| Formula | Symmetry | System | Functional | Result | measured |
|---|---|---|---|---|---|
| fcc Ca | Fm-3m | - | r²SCAN | mean atomic volume 43.3 Å3/atom | volume 43.63 Å³/atom (299 K, diffraction) |
| Ni-Ru compound NiRu | No. 123 | (101) surface plane, slab thickness = 8.5 Å | GGA-PBE | work function φ 5.13 eV | - |
| Cu | Fm-3m | (110) surface, 8.9 Å film | GGA-PBE | DOS within ~0.2 eV of E_F 0.285 states/eV per atom | - |
| defect chalcopyrite zinc indium telluride | - | neutral In-site vacancy (V_In) (site 2 of 2), 35 atoms/cell | GGA-PBEsol | average outward breathing displacement of the defect's nearest neighbours -0.659 Å; maximum atomic displacement in the host lattice 1.015 Å | - |